First-principles data

formula; symmetry; case; method; average volume per atom [A^3/atom]; experimental value
Pb2SICl; #62; -; r2SCAN+rVV10; 32; -
NaBF4; #88; -; r2SCAN+rVV10; 10; NaBF4 (Cmcm): volume = 12.11 Å³/atom (diffraction)
titanium mercury carbide Ti2Hg2C; #164; -; DFT (PBEsol); 16; -
Ta2ReSbS6; #12; -; optB86b-vdW; 20; -
intermetallic Li3Sn; #166; -; DFT (r2SCAN); 18; -
WI2F6; #69; -; optB86b-vdW; 21; -
intermetallic CuBe; #198; -; DFT (r2SCAN); 10; CuBe (Pm-3m): volume = 9.82 Å³/atom (diffraction)
TaVO5; P21/c; no spin; DFT (r2SCAN); 13; TaVO5 (Pnma): volume = 16.19 Å³/atom (diffraction)
FeF2; Pbca; -; r2SCAN+U; 11; FeF2 (P42/mnm): volume = 12.16 Å³/atom (diffraction)
potassium molybdenum sulfide KMo2S4; #2; -; DFT (r2SCAN); 21; -
beryllium aluminum boride BeAlB4; #65; -; DFT (PBE); 8; -
radium magnesium fluoride Ra2MgF6; #225; -; hybrid DFT (HSE06); 16; -
lithium scandium hafnium nitride LiScHf2N4; #119; -; DFT (PBEsol); 11; -
hafnium tungsten silicide HfWSi; #62; -; DFT (r2SCAN); 16; -
tantalum niobium nitride Ta2NbN5; #63; -; DFT (r2SCAN); 13; -
Ca2Pb4Se3Br6; #164; -; r2SCAN+rVV10; 32; -